Calculations on orthorhombic IrAsTe [Pmn2_1, #31] with MACE-MPA-0 (machine-learned potential) yield an atomic volume of 21 Å³/atom.

With HISS, we obtain for tetragonal Ba3Ti2S7 (barium titanium sulfide) [I4/mmm, #139] (at 0.5 GPa) an atomic volume of 24 Å³/atom.

In experiments on unstrained AlPO4 (P3221), the volume is 12.88 Å³/atom (298 K, diffraction). Calculations on cristobalite-type AlPO4 [I-4] (-1% biaxial strain in the (001) plane) with B1WC yield an atomic volume of 16 Å³/atom.

Calculations on tetragonal MnAlSi (manganese aluminum silicide) [I4mm, #107] with HSE06 yield an atomic volume of 12 Å³/atom.

With HSE06, we obtain for rhombohedral La6WO12 (lanthanum tungsten oxide) [R-3, #148] an atomic volume of 16 Å³/atom.

Calculations on trigonal Al5InAsSb5 [P3m1, #156] (at 3 GPa) with MS1 yield an atomic volume of 28 Å³/atom.

Calculations on CdZn3S4 [P-43m] with Stillinger-Weber (force field) yield an atomic volume of 21 Å³/atom.

Calculations on LaPt5Al2 [I4/mmm] with r2SCAN yield an atomic volume of 17 Å³/atom.

With r2SCAN, we obtain for trigonal KNaAg2Se2 (potassium sodium silver selenide) [P-3m1, #164] an atomic volume of 25 Å³/atom.

With PET-OMat-S+D3(BJ) (machine-learned potential), we obtain for rhombohedral Zn2Cd2S3Se [R3m, #160] an atomic volume of 23 Å³/atom.

Calculations on monoclinic Cs3RbAu2P2 (cesium rubidium gold phosphide) [Pm, #6] with PBEsol+D3(BJ) yield an atomic volume of 30 Å³/atom.

Calculations on triclinic Al2HgSeTe3 [P1, #1] with r2SCAN yield an atomic volume of 31 Å³/atom.

With LDA, we obtain for WMoIrCu [Pmmm] an atomic volume of 14 Å³/atom.

Calculations on rhombohedral Mo2WB6 (molybdenum tungsten boride) [R-3m, #166] with PBEsol yield an atomic volume of 9 Å³/atom.

With GAM, we obtain for hexagonal ZrTaB4 (zirconium tantalum boride) [P6/mmm, #191] (2/2 superlattice) an atomic volume of 9 Å³/atom.

Calculations on trigonal Al3InAs3P [P3m1, #156] with BEEF-vdW yield an atomic volume of 24 Å³/atom.

Calculations on orthorhombic La-Ni-Zn compound La2NiZn [Amm2, #38] with PBEsol yield an atomic volume of 24 Å³/atom.

With r2SCAN+D3(BJ), we obtain for orthorhombic AlZnNO [Pca2_1, #29] an atomic volume of 11 Å³/atom.

Calculations on tetragonal Mg-Sn compound MgSn3 [I4/mmm, #139] with PBEsol yield an atomic volume of 25 Å³/atom.

Calculations on orthorhombic InCd2PN4 [Pmn2_1, #31] with r2SCAN+D4 yield an atomic volume of 13 Å³/atom.

With r2SCAN, we obtain for monoclinic Rb2SnHg2Te4 (rubidium tin mercury telluride) [C2/m, #12] an atomic volume of 37 Å³/atom.

With PET-MAD-S 1.6 (machine-learned potential), we obtain for rhombohedral Ga3In2P4Sb [R3m, #160] an atomic volume of 24 Å³/atom.

Calculations on orthorhombic Ta-Co-Ni-Cu compound TaCoNiCu [Pmmm, #47] with mBEEF yield an atomic volume of 12 Å³/atom.

With r2SCAN, we obtain for cubic Pd-Cd compound Pd7Cd [Fm-3m, #225] an atomic volume of 15 Å³/atom.

With SevenNet-0 (machine-learned potential), we obtain for rhombohedral GaAl3InCuSe8 [R3m, #160] an atomic volume of 23 Å³/atom.

In experiments on NaLiSO4 (P31c), the volume is 11.83 Å³/atom (296 K, diffraction). Calculations on NaLiSO4 [I-4] with LDA yield an atomic volume of 13 Å³/atom.

With PBEsol, we obtain for monoclinic SbSO3F [P2_1/m, #11] (remark: doubtful) an atomic volume of 17 Å³/atom.

Calculations on rhombohedral CdZn3O4 (cadmium zinc oxide) [R-3m, #166] with HSE06 yield an atomic volume of 11 Å³/atom.

In experiments on unstrained Y6WO12 (R-3), the volume is 13.48 Å³/atom (diffraction). With r2SCAN, we obtain for rhombohedral Y6WO12 (yttrium tungsten oxide) [R-3, #148] (+3% equibiaxial strain in (11-20)) an atomic volume of 14 Å³/atom.

Calculations on trigonal Ca-La-Ir-Cu compound CaLaIrCu [P3m1, #156] with r2SCAN yield an atomic volume of 24 Å³/atom.

With r2SCAN, we obtain for triclinic Zn2Cd2Mg2Se3S3 [P1, #1] an atomic volume of 24 Å³/atom.

With MACE-MPA-0 (machine-learned potential), we obtain for trigonal Li6NI3 [P-3m1, #164] an atomic volume of 20 Å³/atom.